Calculated properties

crystal, symmetry, case, experimental value, theory, V/N [A^3/atom]
KNa₅O₃, R3̄m, -, -, r2SCAN+rVV10, 15
V₂Zn₄O, P3̄m1, -, -, r2SCAN meta-GGA, 13
SrMnSbF, P4/nmm, -, -, r2SCAN meta-GGA, 22
CeGa₂, Fd3̄m, -, -, DFT (PBE), 21
YCuS2, P21/c, -, YCuS2 (Pnma): volume 21.06 Å³/atom (diffraction), r2SCAN+D4, 18
LiF3, P6222, no spin, -, DFT (PBE), 16
LaPt2Sn2, C2/m, -, -, r2SCAN meta-GGA, 23
KMgAlF₆, F4̄3m, -, -, r2SCAN meta-GGA, 12
LiAuGeO4, Imma, -, -, r2SCAN meta-GGA, 12
InAlSb2, P-4m2, -, -, r2SCAN meta-GGA, 32
Y₂CuGaTe₄, R3m, -, -, r2SCAN+rVV10, 29
PdGeTeO₆, P312, -, -, r2SCAN meta-GGA, 11
LuCo₂Be₂, I4/mmm, -, -, DFT (PBE), 13
Pt2Te3, R-3m, -, volume 23.54 Å³/atom (diffraction), DFT (PBE), 25
Li₂Ni₆B, Fm3̄m, -, -, DFT (PBE), 11
Li₄Mn₃O₇, P1, -, -, r2SCAN meta-GGA, 9